Computed values

Within diffusion Monte Carlo on cohesion (with LDA's fixed nodes, against r2SCAN+rVV10), Sr2MgP2 (Cmc21) is found to have a DMC correction to the cohesive energy of -0.29 eV per atom.

The (102) surface of NiCoAs (Amm2) was studied in DFT (r2SCAN), where its γ$_{surf}$ equals 1.03 J m⁻².

In$_6$Tl$_5$AuCs$_8$ (R$\bar{3}$c) was studied in r2SCAN+rVV10, where its volume equals 43.2 Å3/atom.

ZnYAsO (P4/nmm) (light: lamp, lifetime: 1, gap: HSE06, bands: semilocal) was studied in HSE06, with r2SCAN's spin-orbit correction, where its theoretical bandgap of the PV cell absorber equals 1.71 eV. As measured, ZnYAsO (P4/nmm) has a band gap of 1.9 eV (optical).

SrYO2 (C2/m) was studied in DFT (r2SCAN), where its crystallographic density D$_x$ equals 4.50 g cm⁻³, its energy relative to competing phases equals 78 meV per atom, its cohesive energy equals 5.99 eV per atom and its DOS at E$_F$ equals 0.10 per eV per atom.

Within DFT (r2SCAN), Cs4OI2 (I4/mmm) is found to have a total magnetic moment per atom of 0.00 μ_B/atom.

Within DFT (r2SCAN), BiReO4 (Cmcm) is found to have a bulk modulus B$_0$ of 148 GPa.

Within DFT (r2SCAN), the (10$\bar{1}$0) surface of TcW$_4$ (R$\bar{3}$m) is found to have a vacuum work function of 4.33 eV.

Within DFT (r2SCAN), Ba3ScRhBi4 (P212121) is found to have an E$_{form}$ of -0.81 eV per atom.

Within DFT (r2SCAN), Ga$_2$Mn$_2$Y (I4/mmm) is found to have a shear modulus G of 49 GPa and an E-modulus of 122 GPa.

Within r2SCAN+U, Ti$_{15}$YO$_{24}$ (R$\bar{3}$) is found to have a total magnetic moment per atom of 0.38 μ_B/atom.

Within r2SCAN+rVV10, MoV$_2$Se$_6$ (P6$_3$/mmc) is found to have a volume of 20.6 Å3/atom.